Compound  Symmetry  observed  Theory  Volume [Å³/atom]
rhombohedral Cs2In12Na3Sc15Te32  R-3m, #166  -  r²SCAN+rVV10  30.7
rhombohedral ordered Ge0.75Si0.25Te  R-3m, #166  -  r²SCAN+rVV10  27.8
trigonal B16HTi8  P3m1, #156  -  r2SCAN  8.2
cubic B6Ni20Sn2V  Fm-3m, #225  -  r2SCAN  10.0
rhombohedral Mg2RuZn3  R-3m, #166  -  r2SCAN  15.7
Zr4Fe6AlSi  P-3m1  -  r2SCAN  14.9
rhombohedral O3RbTa  R3m, #160  O3RbTa (C2/m): volume 16.53 Å³/atom (diffraction)  HSE06  13.2
hexagonal ordered Ti3Sn0.0625Si0.9375  P-6m2, #187  -  r2SCAN  15.6
monoclinic O8P2PbSn  P2_1/c, #14  -  r²SCAN+rVV10  13.0
tetragonal Ag3Mg4Tl  P4/mmm, #123  -  r2SCAN  19.5
rhombohedral F6LiNb  R-3, #148  -  r²SCAN+rVV10  12.3
orthorhombic CoGe2Th  Cmcm, #63  -  r2SCAN  18.4
hexagonal CuSbSr  P6_3/mmc, #194  -  r2SCAN  26.1
Li2Mg11Cd4Ge2Te18  C222  -  r2SCAN  33.7
Pt6AlSn5  P-62m  -  r2SCAN  19.7
RbRhTe2  R-3m  -  r2SCAN  29.5
orthorhombic BeCdO2  Pna2_1, #33  -  HSE06  10.5
orthorhombic Ni7O8  Cmmm, #65  -  HSE06  9.4
SiP2O7  P63/m  SiP2O7 (P21/c): volume 10.88 Å³/atom (diffraction)  r²SCAN+rVV10  11.4
cubic Mn6O8Ti  Fm-3m, #225  -  HSE06  11.4
rhombohedral RbSbTe2  R-3m, #166  -  r²SCAN+rVV10  36.8
rhombohedral Cs4La3Se8Y  R-3m, #166  -  r2SCAN  35.5
cubic Mg3Sc  I-43m, #217  -  BEEF-vdW  23.5
triclinic Se8V5  P-1, #2  -  PBEsol  17.8
cubic O6TlY3  Ia-3, #206  -  HSE06  14.8
cubic Al3HNa4O12Si3  P-43n, #218  -  r2SCAN  14.5
rhombohedral Pt4Th3  R-3, #148  -  r2SCAN  22.7
PtGa  P213  -  PBEsol  14.7
monoclinic Cr2Mg3O9  P2_1/m, #11  -  r2SCAN  13.8
tetragonal CuGaGeP4Si  I-4, #82  -  r²SCAN+rVV10  18.7
orthorhombic Au4K3Te4  Pbam, #55  -  r2SCAN  31.3
orthorhombic BrI2La  Cmcm, #63  -  r²SCAN+rVV10  46.4